Compound & Symmetry & Case & Functional & Volume per atom [Å3/atom] & observed \\
\hline
BaB5O7N & No. 4 & - & DFT-r2SCAN & 8.3 & - \\
CdSb4Se4 & P-3m1 & - & r2SCAN+rVV10 & 27.8 & - \\
Zn3O2S & No. 36 & - & r2SCAN+rVV10 & 13.8 & - \\
CaCdSe2 & Pnma & - & DFT-r2SCAN & 24.7 & - \\
Ti2MnFeRuCu & P4/nmm & - & DFT-r2SCAN & 13.6 & - \\
InSnGeN3 & P63 & no spin & r2SCAN+rVV10 & 17.1 & - \\
CuSn3As5 & No. 1 & - & r2SCAN+rVV10 & 25.8 & - \\
Zr3TaS8 & No. 166 & - & r2SCAN+rVV10 & 22.2 & - \\
Mn4Ni3Cu8Au & No. 99 & - & DFT-r2SCAN & 12.2 & - \\
CuNiCoSnS4 & P4/nmm & - & r2SCAN+rVV10 & 18.5 & - \\
TiW3Mn4 & No. 229 & - & DFT-r2SCAN & 13.1 & - \\
Bi3Sb5Te3Se9 & P21/m & - & r2SCAN+rVV10 & 30.1 & - \\
NaNi3Al4O12 & No. 38 & - & DFT-r2SCAN & 10.6 & - \\
Y3N & C2/m & - & DFT-r2SCAN & 24.7 & - \\
ScPd4Ga3 & R3 & - & revTPSS & 15.1 & - \\
Heusler Co2MnSi & No. 225 & - & DFT-r2SCAN & 10.9 & volume 11.09 Å³/atom (diffraction) \\